Computed values

Calculations on neutral interstitial carbon in δ-tungsten mononitride (space group P-6m2) (cell size N_atoms = 36) with DFT (PBEsol) yield an electronic DOS in a window of about ±0.4 eV centered on the Fermi energy of 0.456 states/eV per atom. Calculations on monoclinic ordered Sn0.25Si0.75(100) surface (space group P2/m) (11.4 Å thick hydrogen-passivated film) with r2SCAN meta-GGA yield a calculated minimum direct band gap of 0.818 eV. Calculations on trigonal WMo3Ti4C4N4 (space group P3m1) with MACE-MPA-0 (machine-learned potential) yield a C44 of 26.29 GPa, a Γ-point frequency of the computational cell's topmost phonon branch of 489.3 cm-1, a mixing energy relative to TiWCN and TiMoCN in the P3m1 structure of 2.355 meV per atom and a Poisson's ratio from the Hill-averaged bulk and shear moduli of 0.384. Calculations on tetragonal Ni2FeMn (space group P4/mmm) with SevenNet-l3i5 (machine-learned potential) yield an arithmetic mean of the Voigt and Reuss shear moduli of 60.15 GPa, a polycrystalline Young's modulus (Hill) of 159.0 GPa, a C11 of 174.8 GPa, a C12 of 112.6 GPa, a C13 of 145.6 GPa and a C33 of 224.7 GPa. Calculations on an aluminum-for-cadmium substitution (next to 4 Te) in trigonal Cd3ZnSe2Te2 (space group P3m1) (1 in every 12 substituted) with PW91 (remark: doubtful: it includes the strain energy of another functional's geometry) yield a ΔE_sub of 0.1 eV. Calculations on the (010) surface of Ag3In2BiO6 (space group C2/m) (5.1 Å film) with DFT (PBEsol) yield an electron affinity of 3.8 eV. Calculations on a phosphorus-for-selenium substitution (next to 3 Cd and 1 Zn) in trigonal ordered Cd0.5Zn0.5Se (space group P3m1) (1 in every 18 substituted) with r2SCAN meta-GGA (remark: doubtful: the moment doesn't fit the electron count, so bands are partly filled on this k-mesh) yield a total magnetization of the cell of 0.505 μB and a maximum spin magnetic moment on a single atom of 0.107 μB. Calculations on orthorhombic Mo2Nb(010) surface (space group Fmmm) (slab thickness = 11.3 Å) with r2SCAN meta-GGA (remark: doubtful: it includes the strain energy of another functional's geometry) yield a γ_surf of 2.7 J m⁻². With DFT (PBEsol), we obtain for an antimony-for-selenium substitution in monoclinic Pb3S2Se (space group P2/m) (1 in every 4 substituted) a calculated gap between the highest occupied and lowest unoccupied levels of 0.000 eV. Calculations on a two-dimensional crystal of monoclinic SnHf2S6 (space group C2/m) (number of layers: 2) with rSCAN yield an ionization potential (IP) of 6.9 eV. With DFT-LDA, we obtain for gray arsenic an average volume per atom of 20 Å³/atom. As measured, it has a volume of 21.53 Å³/atom (diffraction). With DFT (PBE), we obtain for orthorhombic Au2SiP2 (space group Cmcm) an electronic DOS in a window of about ±0.4 eV centered on the Fermi energy of 0.339 states/eV per atom. With DFT (PBEsol), we obtain for an antimony-for-germanium substitution (site 4 of 4) in monoclinic ordered PtGe0.5Si0.5 (space group Pm) (1 in every 8 substituted) a ΔE_sub of 1.0 eV. Calculations on a (001) slab of orthorhombic SrZnO2 (strontium zinc oxide) (space group Pnma) (slab thickness = 5.6 Å) with DFT (PBEsol) yield a γ_surf of 0.9 J m⁻². With DFT-LDA, we obtain for trigonal ordered Sn0.25Si0.25Ge0.5(11-20) surface (space group P3m1) (6.1 Å thick hydrogen-passivated film) an ionization potential (IP) of 5.1 eV. Calculations on C substituting for B in Co2B (space group I4/mcm) (12.5% C) with DFT (PBE) yield an electronic DOS in a window of about ±0.4 eV centered on the Fermi energy of 1.035 states/eV per atom, a spin polarization near the Fermi level of -51.14 %, a total magnetization of the cell of 16.27 μB and a maximum spin magnetic moment on a single atom of 1.081 μB. With r2SCAN meta-GGA, we obtain for a neutral O vacancy (6-fold site) in hexagonal La2O3 (space group P-3m1) (30-atom cell, O-rich) a formation enthalpy of 6.6 eV. Calculations on orthorhombic NiCo2Si6(100) surface (space group Immm) (slab thickness = 5.7 Å) with BLYP yield an electronic DOS in a window of about ±0.2 eV centered on the Fermi energy of 0.499 states/eV per atom. Calculations on the (11-20) surface of GaAl2SbAs2 (space group P3m1) (6.3 Å film) with DFT (PBE) yield a γ_surf of 0.6 J m⁻². Calculations on Te substituting for As in In5PAs4 (space group I-4) (8.33% Te) with r2SCAN meta-GGA yield a calculated gap between the highest occupied and lowest unoccupied levels of 0.000 eV. With PBEsol+U, we obtain for a (10-11) slab of hexagonal TiO2 (titanium dioxide) (space group P6_222) (slab thickness = 7.8 Å) an ionization potential (IP) of 7.8 eV. Experimentally, TiO2 (phase not stated) has an ionisation energy of 7.3 eV. With HSE06@PBE, we obtain for the (11-20) surface of InAl2As3 (space group P3m1) (8.2 Å film) a calculated energy band gap of 1.8 eV. Calculations on a two-dimensional crystal of rhombohedral GeSb2Te4 (GST124) (space group R3m) (number of layers: 2) with rev-vdW-DF2 yield an energy of cleavage of 0.4 J m⁻². Calculations on a (10-11) slab of rhombohedral Li6TeO6 (lithium orthotellurate) (space group R-3) (slab thickness = 15.0 Å) with DFT (PBEsol) (remark: doubtful: it includes the strain energy of another functional's geometry) yield a γ_surf of 0.5 J m⁻². Calculations on orthorhombic HfSiZrTiO8 (space group Pmm2) with vdW-DF-cx yield a hole effective mass (harmonic mean over directions) of 2.101 m_0. Calculations on a (11-20)-cut slab of ordered Cd0.5Zn0.5S (about 8 Å thick, orientation given in the ordered crystal's axes, with tellurium in place of the outermost sulfur) with HSE06@PBE yield an electron affinity of 3.3 eV. With HSE06@PBE, we obtain for wurtzite zinc sulphide(11-20) surface (slab thickness = 7.7 Å) an electron affinity of 3.3 eV. As measured, ZnS (phase not stated) has an electron affinity of 3.9 eV (300 K). Calculations on the (0001) surface of Cu3Sn (space group P63/mmc) (8.5 Å film) with DFT (PBEsol) yield a work function Φ of 4.5 eV. Calculations on monoclinic W2InCuO8 (space group C2/c) with DFT-LDA yield a hole effective mass (harmonic mean over directions) of 1.710 m_0. Calculations on an oxygen-for-nitrogen substitution (site 5 of 6) in orthorhombic Ti2Zr3HfN6 (space group Amm2) (16.7% O-doped) with DFT (PBE) yield an electronic DOS in a window of about ±0.4 eV centered on the Fermi energy of 0.393 states/eV per atom. With DFT (PBE), we obtain for B1 hafnium carbide(001) surface (slab thickness = 13.9 Å) an electronic DOS in a window of about ±0.2 eV centered on the Fermi energy of 0.130 states/eV per atom. With HSEsol, we obtain for a two-dimensional crystal of WS2 (tungsten disulfide) an electron affinity of 3.6 eV.